First-principles data

1. Na2Mg2CS (P4mm, #99): SevenNet-l3i5 (machine-learned potential) volume 18 Å³/atom
2. Li4BaMgSi2 (Pmm2, #25), (100) plane strained biaxially by -2.4%: r2SCAN meta-GGA calculated band gap 0.0 eV
3. H2NiO2 (P-3m1): vdW-DF-C09 (remark: without LO-TO splitting) highest zone-center phonon frequency 3457 cm-1; vs measured: highest zone-centre phonon 3639 cm⁻¹ (powder, 295 K, infrared absorption)
4. Fe3CoNi2 (Pmmm, #47), under 2.5 GPa: DFT (PBEsol) calculated band gap 0.0 eV
5. Pb2TiSnO6 (P4mm, #99): MACE-MPA-0 (machine-learned potential) lowest optical phonon at the zone centre (negative if imaginary) -92.99 cm⁻¹
6. TiTaO4 (I-4m2, #119): DFT (PBE) lattice constant a 3.928 Å, lattice constant c 9.895 Å, density 6.369 g/cm³, mean distance to the nearest neighbour 2.007 Å, shortest distance from O to its first shell of neighbours 2.000 Å, longest distance from O to its first shell of neighbours 2.097 Å
7. Si4GeSn3 (Cmm2, #35), (001) plane strained biaxially by -0.8%: vdW-DF-C09 density of states within about 0.2 eV of the Fermi level 0.040 states/eV per atom
8. SnMoS4 (P-6m2), -0.75% biaxial strain in the (0001) plane: DFT-LDA energy relative to the unstrained cell 1.753 meV/atom, mean in-plane stress, positive in tension -2.024 GPa
9. Mo2SSe3 (Pmn21, #31): GFN1-xTB (tight binding) (remark: doubtful: it relaxed to a cell whose proportions differ from the given one's by over 8%) volume 20 Å³/atom
10. GaOCl, 2D sheet: DFT (PBEsol) ionization energy 8.0 eV
11. In2SeS (P-3m1, #164): PBE+D3(BJ) density 5.071 g/cm³, mean distance to the nearest neighbour 2.597 Å, lattice constant a 3.958 Å, lattice constant c 16.45 Å, mean distance from the In site to its 4 nearest neighbours 2.647 Å
12. HfZr2VS8 (P3m1, #156): DFT (PBE) net magnetic moment 0.1 μB/atom
13. GaVC2 (P3m1, #156), under biaxial strain of +2% in the (0001) plane, other dimensions fixed: DFT (PBEsol) energy relative to the unstrained cell 10.43 meV/atom, mean in-plane stress, positive in tension 6.946 GPa
14. SnSiO4 (Cmmm, #65), strained +5.4% in shear between [100] and [001]: HSE06@PBE calculated band gap 3.6 eV
15. In5As3Sb2 (I-4m2), -2.4% biaxial strain in the (001) plane: DFT (PBEsol) energy relative to the unstrained cell 7.742 meV/atom, mean in-plane stress, positive in tension -1.719 GPa
16. Pb2HfZrO6 (R3m, #160): SevenNet-l3i5+D3(BJ) (machine-learned potential) volume 15 Å³/atom
17. WMoSeSTe2 (P3m1, #156), ε = +1.6% along [11-20], all other strain components zero: DFT-LDA calculated band gap 0.4 eV
18. BaFe2HfO6 (R3, #146): HSE06 hybrid DFT calculated smallest direct gap 3.467 eV, largest spin moment on one atom 4.120 μB
19. HfWSiC (Pmmm, #47): PET-OMAD-S (machine-learned potential) (remark: without LO-TO splitting) highest zone-center phonon frequency 483 cm-1
20. Fe6TeSe5 (R3, #146), under 2 GPa: DFT (PBE) largest spin moment on one atom 2.721 μB
21. Ga2AlAs3 (I-4m2, #119): r2SCAN meta-GGA bulk modulus 74 GPa
22. VPtTe4 (P2/m): DFT-LDA density of states within about 0.2 eV of the Fermi level 0.658 states/eV per atom, spin polarisation near the Fermi level 53.83 %, largest spin moment on one atom 1.617 μB
23. α-PbO (P4/nmm): rev-vdW-DF2 mean electron effective mass 0.33 m_e
24. Mn6IrFeN2 (Fm-3m, #225), (001) plane strained biaxially by -1.2%: DFT (PBE) volume 10 Å³/atom
25. trigonal Te, (10-10) plane strained biaxially by +0.75%: DFT (PBEsol) volume 33 Å³/atom; vs measured: unstrained Te (P3121): volume 33.94 Å³/atom (diffraction)
26. NbMn2Al (Fm-3m, #225), in the VMn2Al lattice: DFT (PBE) density of states within about 0.2 eV of the Fermi level 0.734 states/eV per atom, mean Fermi velocity 2.518 10⁵ m/s, spin polarisation near the Fermi level -86.49 %, largest spin moment on one atom 1.122 μB, Drude plasma energy (mean over directions) 3.296 eV, resistivity times mean free path, ρλ (mean over directions) 12.90 10⁻¹⁶ Ω m²
27. MgCdSSe (P3m1, #156), under biaxial strain of +2.4% in the (10-10) plane, other dimensions fixed: r2SCAN+D3(BJ) calculated band gap 1.7 eV
28. W2Al2BC (Amm2): revPBE density of states within about 0.2 eV of the Fermi level 0.335 states/eV per atom
29. Al2NP (P-4m2, #115), in the Ga2NP lattice: DFT-LDA elastic constant C33 139.9 GPa, elastic constant C44 80.87 GPa, Poisson's ratio (Hill average) 0.240, longitudinal speed of sound in a polycrystal 8.500 km/s, transverse speed of sound in a polycrystal 4.969 km/s, elastic Debye temperature 664.7 K
30. WMo3N2 (Imm2, #44), (100) plane strained biaxially by +0.8%: DFT (PBE) lattice constant a 4.196 Å, lattice constant b 4.274 Å, lattice constant c 8.301 Å, density 11.14 g/cm³, mean distance to the nearest neighbour 2.126 Å, shortest distance from N to its first shell of neighbours 2.116 Å
31. Ni2InSn (Fm-3m, #225): rSCAN formation energy -0.1 eV/atom
32. InNaO (P4/mmm, #123): DFT (PBEsol) lattice constant a 3.348 Å, lattice constant c 4.432 Å, density 5.142 g/cm³, mean distance to the nearest neighbour 2.266 Å, shortest distance from O to its first shell of neighbours 2.216 Å, longest distance from O to its first shell of neighbours 2.367 Å